DFT results

According to TPSS, Al₂NP (Pmn2₁) (biaxially strained by +3% in the (001) plane) has a V/N of 15.4 Å³/atom. At the DFT-PBEsol level, HfScMg (P4/nmm) shows a V/N of 22.2 Å³/atom. According to hybrid DFT (HSE06), ZnAgY₄ (P4/mmm) has a V/N of 27.5 Å³/atom. At the DFT (LDA) level, Au₃PS₄ (I4̄2m) shows a V/N of 20.1 Å³/atom. According to optPBE-vdW, tetragonal yttrium niobate has a V/N of 12.7 Å³/atom. Measurements on YNbO4 (C2/c) find a volume of 12.22 Å³/atom (diffraction). At the PET-OMAD-S (machine-learned potential) level, chalcopyrite silver aluminum sulfide shows a V/N of 20.7 Å³/atom. When it is measured, the volume is 20.80 Å³/atom (diffraction). At the DFT (r2SCAN) level, TiZrBa₂Se₆ (Fm3̄m) shows a V/N of 27.4 Å³/atom. According to rVV10, Sn2In2STe4 (P-3m1) has a V/N of 31.4 Å³/atom. According to optPBE-vdW, WV (P4/nmm) has a V/N of 14.8 Å³/atom. At the DFT-PBEsol level, Ag₃AsSe₄ (P4̄3m) shows a V/N of 25.3 Å³/atom. According to DFT-PBEsol, glaserite-type V₂LuK₃O₈ has a V/N of 15.8 Å³/atom. When V2LuK3O8 (P-3m1) is measured, the volume is 16.07 Å³/atom (293 K, diffraction). According to PET-MAD-S 1.6 (machine-learned potential), RaRbF₆ (Pm3̄) (uniaxial [001] strain of -1%) has a V/N of 15.6 Å³/atom. According to DFT-PBEsol, Zn₃MgSSe₃ (Pmm2) has a V/N of 22.4 Å³/atom. At the DFT (r2SCAN) level, Al₂Ga₃N₄P (R3m) (biaxially strained by -0.5% in the (101̄0) plane) shows a V/N of 12.4 Å³/atom. According to DFT (r2SCAN), Pt₂Nb (Cmcm) has a V/N of 16.2 Å³/atom. In experiments on Pt2Nb (Immm), the volume is 15.60 Å³/atom (diffraction). At the GFN1-xTB (tight binding) level, corundum-type gallium oxide shows a V/N of 10.4 Å³/atom. When Ga2O3 (C2/m) is measured, the volume is 10.44 Å³/atom (273 K, diffraction). At the SevenNet-l3i5 (machine-learned potential) level, Sn₃CSi (R3m) shows a V/N of 23.3 Å³/atom. According to DFT (r2SCAN), K₅H₄Cl (Immm) has a V/N of 25.0 Å³/atom. According to r²SCAN+D3(BJ), SnBr₄ (tin(IV) bromide) (I4̄2m) has a V/N of 36.4 Å³/atom. In the lab, SnBr4 (P21/c) shows a volume of 38.96 Å³/atom (diffraction). At the DFT (r2SCAN) level, ordered Sn₀.₄Si₀.₁Ge₀.₅ (Cm) shows a V/N of 27.1 Å³/atom. At the DFT (r2SCAN) level, RbKSeS (P3m1) shows a V/N of 34.9 Å³/atom. According to DFT-PBEsol, Zn₂Ag₂CaBa (P3̄m1) has a V/N of 24.3 Å³/atom. According to hybrid DFT (HSE06), SnGe3Si6 (Imm2) has a V/N of 22.1 Å³/atom. At the EAM (force field) level, Pd₂Au₃Ni₃ (C222) shows a V/N of 14.4 Å³/atom. According to hybrid DFT (HSE06), Ag₃PS₄ (silver thiophosphate) (Pmn2₁) (biaxially strained by +0.5% in the (001) plane) has a V/N of 22.1 Å³/atom. Measurements on unstrained Ag3PS4 (Pmn21) find a volume of 21.32 Å³/atom (diffraction). According to DFT (LDA), zincblende gallium antimonide has a V/N of 27.8 Å³/atom. According to SevenNet-0 (machine-learned potential), YSc3C2Te2 (P3m1) has a V/N of 19.1 Å³/atom. At the r²SCAN+D3(BJ) level, AlCsTe₂ (C2/c) shows a V/N of 40.4 Å³/atom. At the DFT-PBEsol level, Lu3As2Bi (P-3m1) shows a V/N of 24.1 Å³/atom. According to rVV10, 1T-zirconium diselenide (P3̄m1) has a V/N of 26.0 Å³/atom. According to r²SCAN+SOC, SrAuZnGa2 (I-4m2) has a V/N of 20.7 Å³/atom. According to DFT (LDA), NbTaHfC₃ (P3̄m1) has a V/N of 11.1 Å³/atom.